Calculations on selenium trioxide (P-421c) (at 6 gigapascals) with r2SCAN+D3(BJ) yield a volume of 12.2 Å³/atom. In experiments on SeO3 (P-421c) at ambient pressure, the volume is 15.32 Å³/atom (diffraction).
With B1WC, we obtain for F2LiO4Sb3 (Amm2) a volume of 15.3 Å³/atom.
Calculations on Ta3Pt4Cu (Pmmm) with r²SCAN yield a density of states within about 0.2 eV of the Fermi level of 0.549 states/eV per atom.
Calculations on MoPbSe3Te (Pm) with MACE-MPA-0 (machine-learned potential) (remark: doubtful: it includes the strain energy of another functional's geometry) yield an energy of formation of -0.18 eV/atom.
Calculations on AlNi4Ti2Zn (P-3m1) (uniaxial [1-100] strain of -3.6%, laterally clamped) with BEEF-vdW yield a calculated band gap of 0.00 eV.
With r2SCAN+D3(BJ), we obtain for CaAuAs (P4/nmm) (remark: doubtful: it includes the strain energy of another functional's geometry) an energy relative to the P-6m2 structure of 140.7 meV/atom.
With PBEsol0, we obtain for C16H4Cl4N4 (P-1) (under biaxial strain of +0.5% in the (010) plane) a calculated smallest direct gap of 2.975 eV.
With r2SCAN+rVV10, we obtain for chlorine (Pbca) (at 6 gigapascals) a volume of 20.6 Å³/atom. Experiment gives Cl (Cmce) at ambient pressure a volume of 29.12 Å³/atom (160 K, diffraction).